## monoclinic SiTe2O8 (100) (#3)
r²SCAN results
surface energy γ: 1.22 J m⁻²

## Cs2Pd (Fm-3m)
PBEsol results
net magnetization: 0.00 μB/atom

## α-AlF3 (R-3c), temperature: 300, grain: 20
PBEsol results
maximum directional κ_lat at room temperature from the phonon BTE with PBEsol force constants: 19.53 W/mK
directionally averaged isotopically pure lattice thermal conductivity κ_lat at room temperature from the Boltzmann transport equation with the PBEsol functional: 16.60 W/mK
relative contribution of four-phonon processes to the scattering of heat-carrying modes at room temperature, from the Boltzmann transport equation with the PBEsol functional: 8.9 %
Λ_50 (PBEsol phonon BTE, 300 K): 9.3 nm
a-axis lattice thermal conductivity at room temperature (BTE, PBEsol): 15.14 W/mK
PBEsol phonon thermal conductivity in the b direction at room temperature from Boltzmann transport theory: 15.14 W/mK
experiment: AlF3 (phase not stated): thermal conductivity = 0.31 W/(m K) (cross-plane, 0.194-0.544 um film on sapphire)

## tetragonal ZrNbSn (#139)
r²SCAN results
net magnetization: 0.00 μB/atom

## orthorhombic Zn2CoO3 (#44)
r²SCAN results
crystallographic density D_x: 5.59 g/cm³
energy above the convex hull of competing phases: 54 meV per atom
cohesion energy: 4.14 eV atom⁻¹

## orthorhombic ZnSnP2 (#26)
r²SCAN+rVV10 results
crystallographic density D_x: 4.57 g/cm³
energy above the convex hull of competing phases: 10 meV per atom
cohesion energy: 3.32 eV atom⁻¹
experiment: ZnSnP2 (chalcopyrite, I-42d): density = 4.527 g/cm³ (X-ray)

## VO2 (P21/c)
r²SCAN results
incompressibility: 161 GPa
experiment: bulk modulus = 194 GPa (monoclinic M1, single crystal, 300 K, single-crystal XRD equation of state)

## CsCuO (Cmcm), temperature: 300
Boltzmann equation in PET-MAD, on a structure that the potential relaxed and DFT didn't results
off-diagonal share of the lattice thermal conductivity at room temperature in an MLIP-based BTE calculation: 9.45 %
4-phonon scattering normalised by total scattering for heat-transporting modes at room temperature (phonon Boltzmann equation, MLFF): 19.1 %
phonon mean free path at 50% cumulative lattice thermal conductivity at room temperature (BTE, machine-learning potential): 3.6 nm
MLIP lattice thermal conductivity in the a direction at room temperature from the phonon BTE: 0.87 W/mK
κ_L along b at room temperature (BTE, MLIP): 0.60 W/mK
MLIP-based BTE lattice thermal conductivity along c at room temperature: 2.15 W/mK

## wolframite-type MgWO4
r²SCAN+U results
mean atomic volume: 10.9 Å^3/atom
experiment: volume = 10.98 Å³/atom (diffraction)

## monoclinic K2TlGaSn4 (#9), temperature: 300
r²SCAN results
c-axis lattice thermal conductivity at room temperature from the Boltzmann transport equation with r2SCAN: 0.80 W/mK

## HfZrOs2Sb2 (P-4m2)
a learned potential, on a structure that the potential relaxed and DFT didn't results
MLIP-relaxed volume (no DFT relaxation): 20.88 Å^3/atom
energy of formation ΔE_f from a machine-learned interatomic potential at the geometry optimized with that potential rather than DFT: -0.399 eV atom⁻¹
machine-learned force field energy above the hull of competing phases (MLFF-optimised geometry, not optimised by DFT): 177 meV per atom

## trigonal CaYCu2Sn2 (#156)
r²SCAN results
shear modulus μ: 42 GPa
Young's modulus: 102 GPa

## half-Heusler YAuSn (#216)
r²SCAN results
formation energy from the elements: -0.96 eV atom⁻¹

## orthorhombic CoBeB3 (#31), spin-orbit: if heavy
r²SCAN results
logarithmic moment ω_log of the Eliashberg spectral function at the r2SCAN level, after any spin-orbit correction: 33.6 meV
r2SCAN London penetration depth λ_L in the clean limit, including any SOC correction: 91 nm
ξ_clean (r²SCAN, incl. spin-orbit coupling correction, if any): 5 nm
spread of the SC gap Δ(k) over the FS (r2SCAN, incl. any SOC correction): 33 %
λ⟨ω²⟩ (r2SCAN, with any SOC correction): 2127 meV²

## trigonal Na2TlBi3 (#164)
r²SCAN+rVV10 results
net magnetization: 0.00 μB/atom

## cubic Mn2ZrAl (#225)
r²SCAN results
formation energy from the elements: -0.21 eV atom⁻¹

## monoclinic LiCuO2 (#12)
r²SCAN+U with the gap of HSE06, with independent particles results
extinction coefficient κ of the film at a wavelength of 248 nm: 1.87
film refractive index at 248 nm: 1.88

## tetragonal Li4CaLaInTe2 (#129)
r²SCAN results
crystallographic density D_x: 3.89 g/cm³
energy above the convex hull of competing phases: 129 meV per atom
cohesion energy: 3.02 eV atom⁻¹
total DOS at the Fermi energy: 0.34 per eV per atom

## orthorhombic Ca3LaSi4 (#25)
r²SCAN results
crystallographic density D_x: 3.19 g/cm³
energy above the convex hull of competing phases: 12 meV per atom
cohesion energy: 4.27 eV atom⁻¹
total DOS at the Fermi energy: 0.42 per eV per atom

## 3C-SiC (F-43m), temperature: 300, grain: 20
r²SCAN+rVV10 results
r2SCAN-BTE phonon thermal conductivity at room temperature, maximised over all directions: 501.03 W/mK
average LTC at room temperature excluding isotope scattering, from r2SCAN Boltzmann transport calculations: 585.15 W/mK
τ_4ph⁻¹/τ_tot⁻¹ for heat-carrying modes (r2SCAN-BTE, T = 300 K): 1.0 %
phonon mean free path at which the normalized cumulative κ_L reaches 0.5 (BTE with r2SCAN, T = 300 K): 517.1 nm
lattice thermal conductivity along the a axis at room temperature from the Boltzmann transport equation with r2SCAN: 501.03 W/mK
BTE-calculated b-direction phonon thermal conductivity κ_ph at room temperature in r2SCAN: 501.03 W/mK
experiment: thermal conductivity = 4.9 W/(cm K) (β)

## Ru4Pd2Ag7Zn2Ge2Si (P4/mmm)
PBEsol results
computed band-gap energy: 0.00 eV

## ScNb4B6P2 (P-6m2), (10-12) surface
r²SCAN results
surface energy γ: 2.65 J m⁻²

## rhombohedral YBO3 (#167), temperature: 300
Boltzmann equation in PET-MAD, on a structure that the potential relaxed and DFT didn't results
off-diagonal share of the lattice thermal conductivity at room temperature in an MLIP-based BTE calculation: 5.49 %
4-phonon scattering normalised by total scattering for heat-transporting modes at room temperature (phonon Boltzmann equation, MLFF): 7.2 %
phonon mean free path at 50% cumulative lattice thermal conductivity at room temperature (BTE, machine-learning potential): 15.3 nm
MLIP lattice thermal conductivity in the a direction at room temperature from the phonon BTE: 6.66 W/mK
κ_L along b at room temperature (BTE, MLIP): 6.66 W/mK
MLIP-based BTE lattice thermal conductivity along c at room temperature: 7.31 W/mK

## rhombohedral RbBaTiNbO6 (#160)
r²SCAN results
maximum thickness-mode coupling k_t² for longitudinal bulk acoustic waves: 53.6 %
maximum longitudinal piezoelectric stress coefficient: 5.76 C/m2
highest longitudinal piezoelectric g constant: 172.9 mV m/N
d_h: 23.8 pC/N
algebraically smallest principal piezoelectric strain constant under a polar-axis field: 5.8 pC/N
highest piezoelectric coupling k² for thickness-shear vibration: 96.4 %